At the vdW-DF3-opt1 level, CdPbS3Sn (space group #156) shows a compression modulus of 67 GPa. At the HSE06 hybrid DFT level, Ag5In (space group #189) shows an average volume per atom of 18.3 Å³/atom. At the DFT-LDA level, CoNi3 (space group #139) shows a net spin moment of 0.87 Bohr magnetons per atom. As measured, CoNi3 (Fm-3m) has a saturation moment per atom of 0.9 μB (extrapolated to 0 K and infinite field, magnetic induction). According to HSE06+D3(BJ), AlGaSnI6 (space group R3) (+1% uniaxial strain along [1-100]) has a frequency of the lowest Γ-point optical mode (negative values denote imaginary frequencies) of 25.17 cm⁻¹. At the SG4 level, CdSb2 (space group #98) (+0.75% biaxial strain in the (110) plane) shows an electronic density of states near the Fermi level (within about 0.2 eV) of 0.131 states/eV per atom, an E_strain of 0.734 meV/atom and a mean in-plane stress σ_∥ (positive = tensile) of 0.580 GPa. At the PBEsol+D3(BJ) level, S2Sb2Se (space group #166) (at 3 GPa) shows a calculated energy gap of 0.23 eV. Experiment gives S2Sb2Se (alloy, Pnma) a band gap of 1.42 eV (film, optical transmission). According to HSE06 hybrid DFT, N6Ta5W (space group #174) has an electronic density of states near the Fermi level (within about 0.4 eV) of 0.220 states/eV per atom. At the r2SCAN meta-GGA level, C4Cr2SiTa (space group #156) (at 4.5 GPa) shows a unit-cell parameter a of 3.195 Å, a c lattice constant of 10.29 Å, a theoretical density of 6.588 g/cm3, an average distance from each atom to its closest neighbor of 1.924 Å and an average of the 4 shortest interatomic distances from the Cr site of 1.930 Å. According to DFT-LDA, Cd4Hg2S4TeSe (space group P1) (+1.5% biaxial strain in the (001) plane) has an average volume per atom of 26.8 Å³/atom. According to PET-OMat-S (machine-learned potential), discandium carbide (Sc2C) (space group #164) has an average volume per atom of 18.1 Å³/atom. At the HSE06 hybrid DFT level, MgS4Zn3 (space group #156) (on the lattice of MgCd3S4) shows a calculated minimum direct energy gap of 2.639 eV. When Zn0.75Mg0.25S (alloy, P63mc) is measured, the band gap is 3.95 eV (film, 300 K, optical transmission). At the DFT (PBEsol) level, Ir4Sc3Ti (space group #123) shows an average volume per atom of 15.9 Å³/atom. At the DFT (PBEsol) level, IrRhCu2 (space group P4mm) shows an elastic stiffness constant C13 of 190.6 GPa, an elastic stiffness constant C33 of 257.0 GPa, an elastic stiffness constant C44 of 142.6 GPa, an isotropically averaged Drude plasma energy of 4.794 eV, an unscreened plasma energy in the basal plane of 4.826 eV and a Drude ħω_p (c-axis component) of 4.730 eV. At the r2SCAN meta-GGA level, scandium antimonide (ScSb) (space group #194) (at 0.5 GPa) shows an average volume per atom of 25.8 Å³/atom. Experiment gives ScSb (Fm-3m) at ambient pressure a volume of 25.14 Å³/atom (diffraction). According to r2SCAN meta-GGA, Au3TaTe4 (space group P-43m) has a hole effective mass m_h* harmonically averaged over directions of 0.307 m₀, a Voigt–Reuss–Hill shear modulus of 16.82 GPa, a VRH Young's modulus of 42.45 GPa, an elastic stiffness constant C11 of 52.97 GPa and an elastic stiffness constant C12 of 18.07 GPa. According to HSE06 hybrid DFT, Cu2HgSe3SnTe (space group #8) (remark: doubtful) has a calculated minimum direct energy gap of 0.322 eV.